Simulation summary

1. rhombohedral ordered Ge0.5Si3.5C (R3m), 6 GPa: r2SCAN+SOC volume 16 A^3/atom
2. trigonal Sc2HfIr2 (P-3m1): SCAN volume 19 A^3/atom
3. orthorhombic CdGeAsP (I2_12_12_1): HISS volume 23 A^3/atom
4. LiH (R3m), -1.5% biaxial strain in the (0001) plane: rev-vdW-DF2 strain-induced change in total energy 1.287 meV atom⁻¹, average of the two in-plane principal stresses (tension taken as positive) -1.720 GPa
5. Hg3Zn5S5Se3 (P3m1), -1.2% biaxial strain in the (0001) plane: hybrid DFT (HSE06) theoretical lowest direct band-gap energy E_dir 0.672 eV, strain-induced change in total energy 2.309 meV atom⁻¹, average of the two in-plane principal stresses (tension taken as positive) -1.347 GPa
6. quaternary Heusler MnCoNiSn (F-43m): DFT-PBEsol net magnetization 1.2 μB per atom; vs measured: saturation moment per atom = 1.2 μB (5 K, magnetisation isotherm to 50 kOe)
7. tetragonal Sc3Pd2Cu (P4/mmm): hybrid DFT (HSE06) (remark: doubtful: it includes the strain energy of another functional's geometry) ΔHf -0.8 eV/atom
8. triclinic SnPtS2SeTe (P1): r2SCAN+D3(BJ) frequency of the highest optical mode at Γ in the computed cell 303.9 cm^-1, E_mix (ref. Pt2S2SeTe and Sn2S2SeTe, both Pm) -8.342 meV atom⁻¹
9. rock-salt ScS (Fm-3m), -2.25% uniaxial strain along [001], other dimensions held: optB86b-vdW lowest zone-center optical phonon frequency (negative if imaginary) 316.5 cm^-1
10. monoclinic GaAl4Sb2N3 (C2): DFT-PBEsol volume 16 A^3/atom
11. orthorhombic Ni3S (Cmcm), (001)-plane biaxial strain: +4.5%: DFT-PBEsol volume 11 A^3/atom
12. orthorhombic LaAuS2 (Pnnm): PET-OMat-S (machine-learned potential) ΔHf -1.4 eV/atom
13. tetragonal HfTiCu (I4mm): PET-MAD-S 1.6 (machine-learned potential) second-order elastic constant C44 81.89 GPa, Hill-averaged Poisson ratio 0.299, longitudinal wave velocity of the polycrystalline aggregate 4.361 km/s, transverse sound velocity vt of the polycrystalline aggregate 2.334 km/s, Debye temperature from elastic constants 302.7 K
14. orthorhombic Ti4Ru3Al (Pmmm): DFT (r2SCAN) electron-phonon resistivity at 300 K 31 micro-ohm cm
15. tetragonal TaSiP (P4/nmm): hybrid DFT (HSE06) lowest zone-center optical phonon frequency (negative if imaginary) 102.8 cm^-1
16. monoclinic ordered Ta0.5Nb0.5Si2 (Cm): WC (remark: doubtful: it includes the strain energy of another functional's geometry) ΔHf -0.2 eV/atom